| Formula | Space group | Case | experiment | Functional | Remark | Result |
|---|---|---|---|---|---|---|
| tetragonal HfTaGe | P4/nmm | (001) facet, 14.8 Å thick | - | r2SCAN+SOC | - | density of states within about 0.2 eV of the Fermi energy 0.873 states/eV per atom |
| rhombohedral YAu<sub>4</sub>Zn<sub>3</sub> | R-3m | - | - | PET-MAD-S 1.6 (machine-learned potential) | - | min. optical phonon freq. at Γ (imag. as negative) 47.30 cm^-1 |
| monoclinic SrCa<sub>2</sub>V<sub>2</sub>O<sub>8</sub> | C2/m | - | - | r2SCAN | doubtful: the cell and its end members may not have kept one structure | mixing energy relative to Ca<sub>3</sub>V<sub>2</sub>O<sub>8</sub> and Sr<sub>3</sub>V<sub>2</sub>O<sub>8</sub> in the C2/m structure -0.083 meV atom⁻¹ |
| rhombohedral Ir | R-3m | (11-20) facet, 10.8 Å thick | - | r2SCAN+SOC | doubtful: it includes the strain energy of another functional's geometry | surface energy σ 2.97 J/m² |
| tetragonal RbMgBi | P4/nmm | - | - | optB88-vdW | - | computed bandgap 0.36 eV |
| orthorhombic La<sub>2</sub>CuGa<sub>4</sub>Al<sub>3</sub> | C222 | indium incorporated on the aluminum sublattice (5-fold site), 1 out of 9 | - | PBEsol | - | density of states within about 0.4 eV of the Fermi energy 0.324 states/eV per atom |
| Rh2Zn4GeSi | P-6m2 | Au substituting for Rh (next to 3 Ge and 8 Zn), 1 in 8 | - | PBEsol | - | density of states within about 0.4 eV of the Fermi energy 0.189 states/eV per atom |
| orthorhombic Hf<sub>2</sub>TiGeO<sub>8</sub> | Cmmm | - | - | r2SCAN | - | a 6.542 Å; lattice constant b 6.634 Å; cell length c 6.169 Å |
| LaScTl2Se4 | P2/m | neutral La-on-Tl antisite (site 1 of 2), 32-atom cell, from the pure elements | - | HSE06 | doubtful: it includes the strain energy of another functional's geometry | E<sub>form</sub> -0.86 eV |
| monoclinic RbBS<sub>3</sub> | P2<sub>1</sub>/c | - | - | r2SCAN | - | ΔH<sub>f</sub> -0.87 eV/atom |
| HfTiN | C2/m | (001) surface, 4.8 Å film | - | r2SCAN | - | surface energy σ 1.94 J/m² |
| rhombohedral MgVI<sub>4</sub> | R-3m | scandium incorporated on the magnesium sublattice, 1 out of 4 | - | HSE06+D3(BJ) | doubtful: it includes the strain energy of another functional's geometry | energy of substitution 0.19 eV |
| rock-salt PbTe | Fm-3m | Rh substituting for Pb, 1 in 16 | undoped PbTe (rock salt, Fm-3m): band gap 0.19 eV (4 K, earlier experiment) | optB88-vdW | - | computed widest DOS gap near the Fermi level E<sub>F</sub> 0.204 eV; computed E<sub>LUMO</sub> − E<sub>HOMO</sub> 0.000 eV |
| triclinic Ti<sub>2</sub>Sn<sub>3</sub>S<sub>6</sub>Se<sub>4</sub> | P-1 | - | - | BEEF-vdW | - | density of states within about 0.4 eV of the Fermi energy 0.215 states/eV per atom |
| cubic NbW<sub>3</sub> | Fm-3m | - | - | rev-vdW-DF2 | - | density of states within about 0.4 eV of the Fermi energy 0.424 states/eV per atom |
| Sc4Zn3Si | R-3m | - | - | PET-OMat-S (machine-learned potential) | - | polycrystalline shear modulus in the Voigt-Reuss-Hill approximation 34.47 GPa; Young's modulus E in the Hill approximation 90.18 GPa; c<sub>11</sub> 151.4 GPa; c<sub>12</sub> 52.32 GPa; c<sub>13</sub> 30.84 GPa; c<sub>33</sub> 173.4 GPa |
| monoclinic Mo<sub>2</sub>TiSe<sub>3</sub>Te<sub>3</sub> | Cm | - | - | LDA | - | density of states within about 0.4 eV of the Fermi energy 0.403 states/eV per atom |
| tetragonal Sc<sub>2</sub>ZnAl<sub>2</sub> | P4/mbm | (100) facet, 6.5 Å thick | - | HSE06 | - | computed bandgap 0.00 eV |
| Ca3CuIn3Si2 | P-62m | (10-10) surface, 18.7 Å film | - | HSE06 | doubtful | electron work function 3.12 eV |
| Mg2PtAg3 | P2/m | - | - | PBEsol | - | cell volume per atom 16.7 Å^3/atom |
| orthorhombic SrZn<sub>3</sub> | Pmmn | (100) facet, 8.6 Å thick | - | r2SCAN | - | mean distance to the closest neighbouring atom 2.721 Å; height difference between the highest and lowest nuclei in the film 6.742 Å; closest atom–atom distance 2.514 Å |
| rhombohedral BaCu | R-3m | neutral interstitial oxygen atom, supercell of 28 atoms, under barium-rich conditions | - | WC | doubtful: it includes the strain energy of another functional's geometry | E<sub>form</sub> -4.63 eV |
| Cs4RuO4 | I4/m | (100) surface, 12.8 Å film | - | HSE06 | not the ground state | electron affinity χ 0.94 eV |
| orthorhombic Ta<sub>2</sub>Si | Pnma | neutral missing silicon atom, calculated in a cell of 24 atoms | - | r2SCAN | - | average outward movement of the atoms coordinating the defect site -0.017 Å; max. displacement of host atoms 0.161 Å |
| CdHg6SeTe6 | Imm2 | Tl substituting for Hg (site 1 of 3), 1 in 12 | - | LDA | doubtful: it includes the strain energy of another functional's geometry | energy of substitution 0.56 eV |
| tetragonal Mg<sub>2</sub>Pt<sub>5</sub>Cu | I4/mmm | - | - | HSE06 | - | density of states within about 0.4 eV of the Fermi energy 0.398 states/eV per atom |
| A15 Cr3Rh | Pm-3n | Ca substituting for Cr, 1 in 24 | - | PBEsol | doubtful | density of states within about 0.4 eV of the Fermi energy 1.387 states/eV per atom; spin polarization near E<sub>F</sub> 0.83 %; net spin magnetic moment per cell 1.817 μ_B; maximum site-projected spin moment 1.117 μ_B |
| tetragonal AgZnPS<sub>4</sub> | I-4 | (100) facet, 5.7 Å thick | - | GAM | - | ionisation energy 6.16 eV |
| rhombohedral Ag<sub>6</sub>TeO<sub>8</sub> | R-3 | neutral missing oxygen atom (next to 1 O), pure-element reservoirs, 30-atom supercell | - | r2SCAN | - | E<sub>form</sub> 0.05 eV |
| hexagonal Y<sub>3</sub>PtIn<sub>5</sub> | P-62m | (10-10) facet, 12.8 Å thick | - | HSEsol | - | computed bandgap 0.00 eV |
| MnCrF5 | C2/c | - | - | LDA | - | computed widest DOS gap near the Fermi level E<sub>F</sub> 0.854 eV; computed E<sub>LUMO</sub> − E<sub>HOMO</sub> 0.854 eV |
| tetragonal K<sub>2</sub>MgGeS<sub>4</sub> | I-42m | - | - | WC | doubtful | conduction-band effective mass 0.87 m_0 |